Computed values

Compound, Space group, Case, Method, Remark, Result, experiment
Sc₈Te(101̄0) surface, No. 189, 14.5 Å film, r2SCAN, -, work function Φ 3.38 eV, -
Au₅Sn, No. 155, "gallium dopant on a gold site (GaAu) (next to 9 Au and 3 Sn), 1 in 20", PBEsol, doubtful, "near-Fermi-level density of states (DOS, window half-width ≈ 0.4 eV) 0.269 states/eV per atom", -
Bi4Sb2SeTe8, Cm, -, r2SCAN+D3(BJ), -, formation energy from the elements -0.23 eV per atom, -
Ti₃NbGe₅Si₃, No. 3, "neutral niobium-on-germanium antisite (NbGe) (next to 8 Ge, 2 Nb, 1 Si and 3 Ti), 36-atom cell, from the pure elements", WC, doubtful: it includes the strain energy of another functional's geometry, formation enthalpy 1.44 eV, -
melanothallite (Cu₂OCl₂), -, "sulfur dopant on a chlorine site (SCl), 12.5% S", r2SCAN, -, unit-cell parameter a 7.805 angstrom; cell length b 9.372 angstrom; c 9.828 angstrom; mean distance between the dopant and its 2 nearest neighbours 2.156 angstrom; relative change in volume per atom 1.008 %, -
La₂Pd₅Pt₃Al₆, No. 6, -, PBEsol, -, "near-Fermi-level density of states (DOS, window half-width ≈ 0.4 eV) 0.476 states/eV per atom; excess enthalpy over a mechanical mixture of R3̄m LaPt₄Al₃ and R3̄m LaPd₄Al₃ 30.50 meV/atom", -
LaZn₂Al₂, No. 139, -, LDA, -, "near-Fermi-level density of states (DOS, window half-width ≈ 0.4 eV) 0.298 states/eV per atom", -
SrH₄N₂(001) surface, No. 141, 13.6 Å film, HSE06, -, VBM depth below vacuum 4.77 eV, -
ZnInNO, No. 26, "neutral vacancy on the oxygen sublattice (VO), 32-atom cell", HISS, -, calculated largest gap near EF 2.096 eV; calculated HOMO-LUMO energy gap ΔEHL 2.096 eV, -
PtSbSe, No. 198, -, PBEsol, -, unit-cell parameter a 6.332 angstrom; ρ 10.35 g/cm^3; mean NN distance 2.624 angstrom; minimum interatomic distance 2.614 angstrom, a = 6.33 Å
Ta₂CN(112̄0) surface, No. 156, 4.8 Å film, r2SCAN, -, specific surface energy 1.56 J m⁻², -
Mn₂Ga₂S₅, No. 164, "neutral hydrogen at an interstitial site (Hᵢ), 36-atom cell", PBEsol+DMFT, not the ground state, long-time d-shell moment in the paramagnet (maximum over sites) 4.729 Bohr magnetons; max. instantaneous d moment 4.758 Bohr magnetons, -
ZrTiSn(100) surface, No. 139, 5.9 Å film, HISS, doubtful, work function Φ 4.08 eV, -
Rb₂TlP, No. 38, -, PBEsol, -, B0 17 GPa, -
Cd4HgSeTe4, I-4, "As substituting for Te, 1 in 12", LDA, doubtful: it includes the strain energy of another functional's geometry, substitution energy E_sub 1.30 eV, -
SrAl, P63/mmc, "(10-10) surface, 3.9 Å film", HSE06, -, work function Φ 3.03 eV, -